DFT results

When AgCuAl₂Se₄ (space group I4̄2m) is calculated with derived from DFT (r2SCAN), the starting DFT (r2SCAN) gap for G0W0 is 1.10 eV.

When CuNi₄Se₅ (space group Cmc2₁) is calculated with r2SCAN+rVV10, the computed band gap is 0.00 eV.

When MnFeSe2I (space group I41/amd) is calculated with r2SCAN+rVV10, the mean atomic volume is 23.6 Å³ per atom.

We ran r2SCAN+rVV10 on GeSe₃S (space group P1) (NM calculation) and found that its mean atomic volume is 26.5 Å³ per atom.

We ran r2SCAN+rVV10 on the (0001) surface of NaInSb (space group P-3m1) and found that its IP is 2.43 eV.

We ran HSEsol on KNa₂Sb (space group Fm3̄m) and found that its mean atomic volume is 28.1 Å³ per atom.

When the (120) face of MgFe₄P₂ (space group Pnnm) is calculated with r²SCAN, the E_surf is 1.75 J/m^2.

We ran HSEsol on BaMg₂P₂ (space group I4/mmm) and found that its computed Eg^dir is 1.84 eV, its computed E_gap with SO coupling is 1.15 eV, its theoretical density is 3.53 g/cc and its formation energy ΔEcp relative to the most competing phases is 34 meV/atom.

When FePO₄ (space group C222₁) is calculated with r2SCAN+U, the mean atomic volume is 15.5 Å³ per atom. When FePO4 (P3121) is measured, the volume is 13.66 Å³/atom (293 K, diffraction).

We ran r²SCAN on Dy₂MgS₄ (space group C2/m) and found that its mean atomic volume is 21.7 Å³ per atom.

We ran r²SCAN on Li₂IrSe₆ (space group P2₁/m) (NM calculation) and found that its E_form is -0.58 eV per atom.

We ran r²SCAN on Ba₃NiTe₄ (space group I4̄m2) and found that its E_form is -1.59 eV per atom.

When NaAgXeO₂ (space group P1̄) is calculated with r²SCAN, the E_form is -0.60 eV per atom.

We ran PBEsol on Mo₃C₂H (space group P6₃/mmc) and found that its E_form is -0.19 eV per atom.

We ran r2SCAN+rVV10 on Y2Rh3AuCd2 (space group P-4m2) and found that its theoretical density is 10.30 g/cc, its formation energy ΔEcp relative to the most competing phases is 40 meV/atom, its E_coh per atom is 4.68 eV per atom and its D(EF) is 0.32 per eV per atom.

We ran r2SCAN+rVV10 on TlGeSe (space group R3̄m) and found that its magnetic moment per atom is 0.00 μ_B/atom.

When the (11̄1) face of Rb₄KBaMg₈Ga₈(NO)F₄₈·2H₂O (space group P1) is calculated with r²SCAN (remark: perhaps lowered by a distortion), the E_surf is 0.52 J/m^2.

When TiGeMoO₆ (space group Pmn2₁) is calculated with r2SCAN+U, the E_form is -2.39 eV per atom.

When the (210) face of ordoñezite (ZnSb₂O₆) is calculated with r²SCAN (remark: may be polar), the E_surf is 1.53 J/m^2.

We ran r²SCAN on Ba₂MnSi₂O₇Cl (space group P4bm) and found that its bulk modulus (K) is 100 GPa, its G-modulus is 56 GPa and its modulus of elasticity is 142 GPa.

When TiCrMnC (space group P4/nmm) is calculated with PBEsol, the compression modulus is 214 GPa.

When ZrTiVO₆ (space group Pmn2₁) is calculated with r2SCAN+U (remark: the magnetic order is undecided), the magnetic moment per atom is 0.11 μ_B/atom.

When LiTi₂Fe₂Rh₄Ge₃ (space group P3̄m1) is calculated with PBEsol, the G-modulus is 83 GPa and the modulus of elasticity is 221 GPa.

We ran PBEsol on Fe₂CuAl₃ (space group P4/mmm) and found that its E_form is -0.32 eV per atom.

We ran r²SCAN on the (201̄) face of Ba₃Sn₄Ge₂ (space group C2/m) and found that its work function is 3.35 eV.

When monoclinic Li₂Mn(SO₄)₂ is calculated with HSE06, the E_form is -1.87 eV per atom.

When Co₄Zn (space group R3̄m) (double counting: fixed, bands: pbesol, kelvin: 600) is calculated with PBEsol+DMFT at 600 K with a fixed double counting, paramagnetic, the PM-state E_gap (DMFT) is 0.0 eV, the correlation-induced mass enhancement calculated with DMFT is 2.05, the electronic specific heat coefficient γ per formula unit from dynamical mean-field theory is 80.9 mJ/(mol K²), the largest persistent on-site moment along one axis in the paramagnetic DMFT solution is 0.70 Bohr magnetons and the maximum DMFT instantaneous local moment √⟨m_z²⟩ is 1.60 Bohr magnetons.

When Th₂HfO₆ (space group Pbcn) is calculated with r²SCAN, the E_form is -4.04 eV per atom.

We ran r²SCAN on Rb₂ScInF₆ (space group Fm3̄m) and found that its compression modulus is 39 GPa.

When CrFe₂P₃ (space group P2₁/c) (double counting: fixed, bands: pbesol, kelvin: 600) is calculated with PBEsol+DMFT at 600 K with a fixed double counting, the magnetic-ion PDOS normalized to the total DOS at the poorer DMFT gap edge (0 when the gap is absent or determined by a wide band) is 0.00 %.

When NiF4 (space group C2/m) is calculated with r2SCAN+U+rVV10, the E_form is -1.40 eV per atom.

We ran HSE06 on BaZrF₆ (space group Fm3̄m) and found that its computed Eg^dir is 9.16 eV.